Computed values

[Hf(SO4)(OH)2(H2O)3] in water, distorted octahedral, singlet, ligand bound by 1 sulfuryl O; ligand, in any protonation state: sulfate | B3LYP-D4/C-PCM with no outer waters | highest normal-mode frequency (harmonic): 3857 cm^-1
monoclinic HfO2 (P21/c), point defect Ti_Hf, charge -2, spin 1, about C1 symmetry, nucleus: Ti with 7 O at 2.14 to 2.34 Å, part of the defect and with the most spin | DD-PBE0 on HSE06 geometries (remark: not checked against measurements) | quadrupole coupling constant eQV_zz/h for titanium-47: -20.5 MHz
amorphous InGaZnO4 of low density (5.53 g/cm³), O atom (neighbours Ga at 1.80 Å (which has 4 O), Zn at 2.06 Å (4 O), In at 2.17 Å (6 O)), defect-free, quenched sample 1, 1 eV broadening, energy scale calibrated to ZnO's measured peak | r²SCAN with a full core hole (remark: such values missed their lab check; a learned potential made the glass) | rising-edge energy at 0.25 Mb in the O K-edge absorption spectrum: 531.52 eV | O K-edge XAS centroid (528–548 eV): 538.23 eV | O K-edge XAS peak position (1st of 3 peaks): 534.8 eV | hν at the 2nd of 3 O K-edge absorption maxima: 538.8 eV | O K-edge absorption peak energy (3rd of 3 peaks): 541.2 eV
V_O near the nitrided SiO2/polar-face 4H-SiC interface, 0.6 Å into the amorphous SiO2 from interface 2, the C face, (000-1), of 4H-SiC against nitrided SiO2, at a site bonded to 1 C + 1 Si | HSE (remark: one site in one model; one charge is only metastable; this method missed its lab check; includes rebonding) | vertical charge transition level (charge -1 to 0) above the valence-band maximum of 4H-SiC: 1.15 eV | relaxation energy after the vertical transition from charge -1 to 0: 4.03 eV | ΔQ between the relaxed geometries of charge states 0 and -1: 11.5 amu^½ Å
TiTaN2 (I41/amd), interstitial Co, an ordered alloy | r²SCAN (remark: not checked against measurements) | E_sol(Co) vs. bulk Co: 5.49 eV
amorphous indium gallium zinc oxide with an atomic ratio of In:Ga:Zn = 1:3:6, Zn atom (neighbours O at 1.84, 1.89 and 1.91 Å; nearest metal Zn at 2.97 Å; 4.65 Å from the defect) at an O vacancy (charge +1; the missing O was bonded to 1 Ga and 3 Zn; nearest metals Zn at 1.8 Å, Ga at 1.8 Å, Zn at 2.4 Å, Zn at 2.7 Å and Zn at 3.3 Å) | LAK on r²SCAN geometries (remark: a learned potential made the glass; this form is never the stable one in HSE06) | s-orbital spin population in the atom's PAW sphere: 0.003 electrons | spin-up minus spin-down p occupancy of the atom's PAW sphere: 0.004 electrons | spin-up minus spin-down d occupation in the atom's PAW sphere: 0.003 electrons
Ca4In2N (I41/amd) | r²SCAN | unit-cell parameter a: 4.905 Å | unit cell dimension c: 28.940 Å; vs experimental value: a = 4.911, c = 29.077 Å (powder diffraction)
β-phase Si3N4(0001) with mixed surface termination, 6.0 NH2 plus 6.0 NH per nm², etch step (*N)2SiF2 + H(g) → (*N)SiHF2 + *N• (H• breaking the Si-N back bond, from the Si side; once the site has reacted with 1 HF; the site also has a dative bond to *NH2), cell area 1.50 nm² | r²SCAN+rVV10 (remark: this method missed its lab check on barriers; a lower path may exist; semilocal DFT tends to lower or remove radicals' barriers) | reaction barrier with respect to the adsorbed reactant: 0.44 eV | apparent activation barrier relative to the separated reactants: 0.28 eV | E_a,rev: 0.03 eV | overall barrier (largest rise from any state to a later one): 0.44 eV
amorphous SiO2 surface with an OH density of 4.1 nm⁻², reaction [C7H18NO2Si]* + Ru(tmm)(CO)3 → [C7H18NO2Si]Ru(tmm)(CO)2* + CO (Ru(tmm)(CO)3 = tricarbonyl(trimethylenemethane)ruthenium) at a full inhibitor layer of (3-aminopropyl)triethoxysilane (bound by APTES + H* → SiC7H18NO2* + C2H6O; 1.4 per nm²), less one molecule per cell,, supercell area of 1.45 nm² | HSE06-D3(BJ)//r²SCAN+rVV10 (remark: not checked against measurements; an unconfirmed saddle; one patch of a glass that a learned potential made; the slab has a lower form) | ΔE_TS (vs. separated reactants): 1.63 eV | energy barrier with respect to the adsorbed state: 2.51 eV
gas-phase dissociative ionization e⁻ + Mn(iPr-amd) → Mn + iPr-amd⁺ (rearranged) + 2 e⁻, iPr-amd: N,N'-diisopropylacetamidinato | r²SCAN-D4//ωB97X-D3(BJ) (remark: not checked against measurements) | 0 K thermochemical limit for the reaction: 8.84 eV
an O dangling bond (backed by two Hf) near the interface of amorphous HfO2 on monolayer WSe2, 1.5 Å into the amorphous HfO2 from interface 1, total charge 0, reaction: O-H + H′2 → O-H′ + HH′ | RPBE (remark: one path at one site in one model; not checked against measurements) | initial-state energy relative to the isolated neutral passivated site and gas-phase H2: 0.37 eV | ΔE_TS relative to a lone neutral passivated DB and H2 gas: 3.88 eV | E_FS relative to isolated neutral passivated site + H2(g): 0.42 eV
PH3 on the diamond (100) (2×1) reconstructed surface with each dimer atom capped by one H, coverage 0.99 × 10¹⁴ cm⁻², molecular state | r²SCAN+rVV10 | slab deformation energy: 0.00 eV | adsorbate strain energy (distortion/interaction analysis): 0.00 eV | interaction energy of adsorbate and substrate frozen in their adsorbed geometries: -0.17 eV | dispersion component of the adsorption energy from the nonlocal correlation functional: -0.12 eV | adsorption-induced change in zero-point energy: 0.03 eV | maximum harmonic frequency of the adsorbate: 2398 cm^-1
β-Ga2O3, point defect V_O, charge +1, spin 1/2, on the O site with 3 Ga at a mean 1.91 Å, about Cs symmetry, nucleus: O with 4 Ga at 1.92 to 2.09 Å, 4.23 Å from the atom with the most spin | PBEsol on HSE06 geometries (remark: this charge is never the stable one) | isotropic ¹⁷O hyperfine constant A_iso: -30.2 MHz | axial component of the ¹⁷O hyperfine tensor, (A∥ − A_iso)/2: -1.96 MHz | ¹⁷O C_Q: -2.54 MHz | local spin population from Voronoi analysis: 0.018 electrons
amorphous indium gallium zinc oxide with an atomic ratio of In:Ga:Zn = 2:3:1, O atom (bonded to 2 Ga and 1 Zn at 1.83 to 2.24 Å), quenched structure 2, no defects | HSE06 on r²SCAN geometries (remark: such values missed their lab check; a learned potential made the glass) | C_Q(¹⁷O): 5.18 MHz
t-phase (P42/nmc) Hf0.5Zr0.5O2 with Gd and Sc dopants on 3.12% and 3.12% of the cation sites and compensating vacancies on 1.56% of the O sublattice, no applied stress, one SQS realization with cell contents Hf15Zr15GdScO63 | r²SCAN+rVV10 | mass density ρ: 8.181 g/cm3 | effective polar phonon frequency: 189 cm^-1
decomposition of adsorbed Si3H8 to adsorbed SiH3SiHSiH3 and adsorbed H on the silicon-terminated (10-11) face of hexagonal MoSi2 | r²SCAN+rVV10//rev-vdW-DF2 (remark: the same calculation in rev-vdW-DF2 missed its lab check; the saddle is mainly another motion than the bond's breaking) | intrinsic activation energy of the surface step, from the adsorbed reactant: 0.20 eV | apparent activation energy relative to the gas-phase reactant: -0.29 eV
WOCl4 adsorbed on bare cubic TaN(100), distorted, coverage 0.65 per nm², intact | r²SCAN+rVV10 (remark: partly dissociated, with a bond stretched by over 18%; distant slab atoms move, so it may depend on the cell's size; the thin slab distorts; the surface is metastable, as it has a lower form) | shortest bond length between an W atom of the adsorbate and an Ta atom of the surface: 2.73 Å | shortest bond length between an Cl atom of the adsorbate and an Ta atom of the surface: 2.42 Å | shortest bond length between an W atom of the adsorbate and an N atom of the surface: 2.18 Å | shortest bond length between an O atom of the adsorbate and an Ta atom of the surface: 1.83 Å | largest Δr(W–O) upon adsorption: 0.388 Å | largest Δr(W–Cl) upon adsorption: 0.217 Å
gas-phase dissociative electron attachment e⁻ + Et2O → OEt⁻ + C2H5, parent molecule: diethyl ether | B2GP-PLYP-D3(BJ)//ωB97X-D3(BJ) (remark: not checked against measurements) | 0 K thermochemical limit for the reaction: 1.90 eV
Ti5Si3 (P63/mcm), (10-10) facet, outer planes as cut: Ti2Si2/Ti2/Ti2/Si2 at depths of 0.0/1.6/2.2/2.5 Å | rev-vdW-DF2 (remark: not checked against measurements) | vacuum work function: 4.11 eV; vs experimental value: Ti5Si3 (P63/mcm): work function = 3.71 eV
bcc tungsten (110) junction containing 7 silicon atoms per square nanometre at the interface, stack order bottom → top, close-packed rows ∥ | r²SCAN + Landauer transport (remark: this method missed its lab check on sharp joins of pure metals; an idealized interface; a lower structure may exist) | specific resistance (resistance × area): 1.55 fΩ m² | 1 − T̄ (T̄ = mean electron transmission probability): 55.4 % | Landauer–Büttiker conductance per unit area: 0.3571 ×10¹⁵ S/m²
gas-phase dissociative electron attachment e⁻ + SnMeBr → SnMe + Br⁻ | B2GP-PLYP-D3(BJ)//ωB97X-D3(BJ) (remark: not checked against measurements) | 0 K thermochemical limit for the reaction: 0.23 eV
Al0.75Sc0.25N:Ga (16.7 cat%), layered hexagonal structure with the layers fixed flat, epitaxially strained to the (0001) plane of the wurtzite phase at +1% biaxial strain, single Al28Sc12Ga8N48 SQS | r²SCAN+rVV10 (remark: not checked against measurements) | a lattice parameter: 3.260 Å | c-axis length: 4.508 Å
CO2/t-WSi2(112) (Si-terminated) | detailed balance with unit sticking on optB88-vdW//rev-vdW-DF2 (remark: the same calculation in rev-vdW-DF2 missed its lab check on binding energies) | log10 of the desorption rate constant in s⁻¹ at 200 °C: 6.7 | log10 of the desorption rate constant in s⁻¹ at 300 °C: 8.4 | log10 of the desorption rate constant in s⁻¹ at 400 °C: 9.6
InP (F-43m) with 6.25% of the P atoms replaced by Se (1.2×10²¹ cm⁻³), periodic doping, neutral charge state, lattice vectors held at pristine r2SCAN+rVV10 values, SOC off | TASK on r²SCAN geometries (remark: not checked against measurements) | calculated undoped host band gap: 1.814 eV
RhO(chd)* dissociation to RhO* + chd* on the (211) surface of rhodium, chd: 1,3-cyclohexadiene | RPBE//rev-vdW-DF2 (remark: the barrier may be too low, as DFT didn't follow the whole path) | intrinsic activation energy of the surface step, from the adsorbed reactant: 0.14 eV
BaAs3 (C2/m), crystal structure from r²SCAN, lattice constants ordered c < b < a | r²SCAN+SOC + Boltzmann transport with a constant mean free path (remark: not checked against measurements; without dispersion, so weakly bound layers or chains may lie too far apart; its Fermi surface is small, so slight doping could change this greatly; it has a gap, or nearly one, in some functional, so may be no metal) | orbital contribution to the transverse MR ratio (3-axis avg., B·λ = 100 T·nm): 5.2 % | orbital contribution to the transverse MR ratio (3-axis avg., B·λ = 1000 T·nm): 260 % | orbital contribution to the longitudinal magnetoresistance at Bλ = 100 T nm, averaged over x, y and z: 0.78 % | orbital contribution to the longitudinal magnetoresistance at Bλ = 1000 T nm, averaged over x, y and z: 7.2 %
NiSi (Pnma), free-standing 0.84 nm thick (001) film, 12 atomic layers, both faces Si-terminated and cut 0.59 Å above the next Ni layer, with 5.9 F atoms/nm² adsorbed in an ordered layer on the top face, 300 K, current along [100] | RPBE on rescaled r²SCAN geometries (remark: not checked against measurements; for the clean film: a slightly lower magnetic state may exist) | ballistic conductance normalised by that of the bare film for the same transport direction: 0.789
transition state of the gas-phase oxidative addition Ru(CH3)Cp(CO) + NH3 → RuH(CH3)(NH2)Cp(CO), reaction path with spin multiplicity 1 | ωB97X-D3(BJ) | r(N–H) for the bond being broken: 1.59 Å | Mayer bond index of the breaking N···H bond: 0.30 | length of the developing ruthenium–nitrogen bond: 2.13 Å | Mayer bond order of the forming Ru-N bond: 0.63 | length of the developing ruthenium–hydrogen bond: 1.58 Å | Mayer bond order of the forming Ru-H bond: 0.59
gas-phase reaction [InMe2Br]2 → 2 InMe2Br | a collision-limit estimate on ωB97M(2)//PBE0-D3(BJ) (remark: not checked against measurements) | log10 of an upper bound on the high-pressure rate constant in s⁻¹ at 200 °C: 5.1 | log10 of an upper bound on the high-pressure rate constant in s⁻¹ at 300 °C: 7.6 | log10 of an upper bound on the high-pressure rate constant in s⁻¹ at 400 °C: 9.3
dissociation of adsorbed IrO3 into adsorbed IrO2 and O on Ir(111) | RPBE//rev-vdW-DF2 (remark: this method puts whole depositions too far uphill) | reaction energy with each species adsorbed separately: -0.78 eV
elementary step TiNCl2* → TiCl2* + N* over the TiN(100) facet terminated by both nitrogen and titanium | rev-vdW-DF2 | Ti-N bond length in the transition state (breaking bond): 3.04 Å | ν‡ (magnitude of the imaginary frequency, fixed slab): 59 cm^-1 | Bader charge on the adsorbate in the transition state (net): -0.77 e | zero-point energy contribution to the forward activation barrier: -0.03 eV
wurtzite AlN with Mg on 25% of the cation sites and Ta on 12.5% of the cation sites, (0001) film at 0% biaxial strain, one quasi-random Al30Mg12Ta6N48 cell | r²SCAN+rVV10 | mean atomic charge of Al from Bader analysis: 2.49 e | mean atomic charge of Ta from Bader analysis: 2.51 e | mean atomic charge of Mg from Bader analysis: 1.70 e | mean atomic charge of N from Bader analysis: -2.30 e